BN (space group F-43m); non-SCC DFTB (tight binding); volume 6.3 Å^3/atom; vs experiment: volume 5.91 Å³/atom (diffraction)
ZrHf<sub>2</sub>Se<sub>2</sub>Te<sub>4</sub> (space group P3m1, #156), uniaxially strained by -0.8% along [11-20]; HSE06+D3(BJ); volume 26.6 Å^3/atom
B2 CoFe (space group Pm-3m); DFT-r2SCAN; volume 11.4 Å^3/atom; vs experiment: volume 11.66 Å³/atom (diffraction)
InZnBa<sub>2</sub> (space group P4/mmm, #123); DFT-r2SCAN; volume 36.8 Å^3/atom
Al<sub>3</sub>W (space group Pmm2, #25); MACE-MPA-0 (machine-learned potential); volume 15.3 Å^3/atom
MoNbSSe<sub>3</sub> (space group P3m1, #156); GFN1-xTB (tight binding) (remark: doubtful: it relaxed to a cell whose proportions differ from the given one's by over 8%); volume 18.2 Å^3/atom
L11 AgPd; PET-MAD-S 1.6 (machine-learned potential); volume 16.0 Å^3/atom
MoOBr<sub>4</sub> (space group P1, #1); rVV10; volume 25.9 Å^3/atom